{"compound": "tetragonal In₃PSb₂", "space_group": "I-4m2", "system": "(001)-plane biaxial strain: +0.5%", "method": "PET-MAD-S 1.6 (machine-learned potential)", "remark": "without LO-TO splitting", "highest phonon wavenumber at q = 0 (without LO–TO splitting) [1/cm]": 272}
{"compound": "rhombohedral AgNaCl₂", "space_group": "R-3m", "method": "PET-OMat-S (machine-learned potential)", "remark": "without LO-TO splitting", "highest phonon wavenumber at q = 0 (without LO–TO splitting) [1/cm]": 181}
{"compound": "zinc-blende AlP", "space_group": "F-43m", "system": "+1.6% biaxial strain in the (001) plane, other dimensions held", "method": "r2SCAN", "remark": "without LO-TO splitting", "highest phonon wavenumber at q = 0 (without LO–TO splitting) [1/cm]": 424, "lab value": "unstrained AlP (F-43m): zone-centre TO phonon = 54.6 meV (300 K)"}
{"compound": "Ba2LaNbO6", "space_group": "C2/m", "method": "PBEsol", "remark": "without LO-TO splitting", "highest phonon wavenumber at q = 0 (without LO–TO splitting) [1/cm]": 753}
{"compound": "monoclinic HgCd₂BeS₄", "space_group": "Pm", "method": "PBE", "remark": "without LO-TO splitting", "highest phonon wavenumber at q = 0 (without LO–TO splitting) [1/cm]": 518}
{"compound": "hexagonal Ga₂InAu₃C₃", "space_group": "P-62m", "method": "PET-MAD-S 1.6 (machine-learned potential)", "remark": "without LO-TO splitting", "highest phonon wavenumber at q = 0 (without LO–TO splitting) [1/cm]": 650}
{"compound": "trigonal ordered GaTe₀.₂₅Se₀.₂₅S₀.₅", "space_group": "P3m1", "system": "+2% uniaxial deformation along [1-100]", "method": "PET-OMAD-S+D3(BJ) (machine-learned potential)", "remark": "without LO-TO splitting", "highest phonon wavenumber at q = 0 (without LO–TO splitting) [1/cm]": 331}
{"compound": "orthorhombic Cu₃Co", "space_group": "Cmmm", "method": "PET-OMat-S (machine-learned potential)", "remark": "without LO-TO splitting", "highest phonon wavenumber at q = 0 (without LO–TO splitting) [1/cm]": 260}
{"compound": "tetragonal magnesium dihydride", "method": "PBE", "remark": "without LO-TO splitting", "highest phonon wavenumber at q = 0 (without LO–TO splitting) [1/cm]": 1476}
{"compound": "rhombohedral aluminium sulphide (Al₂S₃)", "space_group": "R-3c", "system": "(0001)-plane biaxial strain: +2%", "method": "PBE", "remark": "without LO-TO splitting", "highest phonon wavenumber at q = 0 (without LO–TO splitting) [1/cm]": 381}
{"compound": "rhombohedral yttrium monoaluminate (YAlO₃)", "space_group": "R-3c", "system": "+2.25% shear deformation between [0001] and [1-100]", "method": "PBEsol", "remark": "without LO-TO splitting", "highest phonon wavenumber at q = 0 (without LO–TO splitting) [1/cm]": 764}
{"compound": "rhombohedral PbBeSSe", "space_group": "R3m", "method": "PBEsol", "remark": "without LO-TO splitting", "highest phonon wavenumber at q = 0 (without LO–TO splitting) [1/cm]": 578}
{"compound": "cubic ordered Zn₀.₂₅Cd₀.₇₅Te", "space_group": "P-43m", "system": "-1.2% uniaxial deformation along [110]", "method": "LDA", "remark": "without LO-TO splitting", "highest phonon wavenumber at q = 0 (without LO–TO splitting) [1/cm]": 176}
{"compound": "cubic Sc₂RhLi", "space_group": "Fm-3m", "method": "LDA", "remark": "without LO-TO splitting", "highest phonon wavenumber at q = 0 (without LO–TO splitting) [1/cm]": 411}
{"compound": "zinc-blende beryllium sulphide", "system": "-1% uniaxial deformation along [001]", "method": "r2SCAN", "remark": "without LO-TO splitting", "highest phonon wavenumber at q = 0 (without LO–TO splitting) [1/cm]": 568}
{"compound": "trigonal Ga₃InN₃As", "space_group": "P3m1", "method": "GFN1-xTB (tight binding)", "remark": "without LO-TO splitting", "highest phonon wavenumber at q = 0 (without LO–TO splitting) [1/cm]": 474}
{"compound": "Li2InAl", "space_group": "Fm-3m", "system": "on the lattice of Li2AgAl", "method": "PET-MAD-S 1.6 (machine-learned potential)", "remark": "without LO-TO splitting", "highest phonon wavenumber at q = 0 (without LO–TO splitting) [1/cm]": 403}
{"compound": "monoclinic VCa₂N₃", "space_group": "C2/c", "system": "(001)-plane biaxial strain: +1.5%", "method": "PBEsol", "remark": "without LO-TO splitting", "highest phonon wavenumber at q = 0 (without LO–TO splitting) [1/cm]": 920}
{"compound": "hexagonal ordered W₀.₅Mo₀.₅STe", "space_group": "P-6m2", "system": "+1.5% shear deformation between [11-20] and [0001]", "method": "PBE+D3(BJ)", "remark": "without LO-TO splitting", "highest phonon wavenumber at q = 0 (without LO–TO splitting) [1/cm]": 404}
{"compound": "tetragonal ZnMg₂O₃", "space_group": "I4/mmm", "system": "+3% shear deformation between [001] and [110]", "method": "PBEsol", "remark": "without LO-TO splitting", "highest phonon wavenumber at q = 0 (without LO–TO splitting) [1/cm]": 558}
{"compound": "rhombohedral Mg₃FeS₈", "space_group": "R-3", "method": "MACE-MPA-0 (machine-learned potential)", "remark": "without LO-TO splitting", "highest phonon wavenumber at q = 0 (without LO–TO splitting) [1/cm]": 512}
{"compound": "rhombohedral ordered Ge₀.₇₅Si₀.₂₅", "space_group": "R3m", "system": "(0001)-plane biaxial strain: -1.5%", "method": "Tersoff (force field)", "remark": "without LO-TO splitting", "highest phonon wavenumber at q = 0 (without LO–TO splitting) [1/cm]": 443}
{"compound": "trigonal SiAl₂", "space_group": "P-3m1", "system": "using the GaAl₂ cell parameters", "method": "SevenNet-l3i5 (machine-learned potential)", "remark": "doubtful: it relaxed to a cell whose proportions differ from the given one's by over 8%; without LO-TO splitting", "highest phonon wavenumber at q = 0 (without LO–TO splitting) [1/cm]": 224}
{"compound": "orthorhombic silicon dioxide (SiO₂)", "space_group": "Fddd", "system": "(001)-plane biaxial strain: +0.5%", "method": "PBEsol", "remark": "without LO-TO splitting", "highest phonon wavenumber at q = 0 (without LO–TO splitting) [1/cm]": 1234, "lab value": "unstrained SiO2 (rutile (stishovite), P42/mnm): highest zone-centre phonon = 967 cm⁻¹ (Raman scattering)"}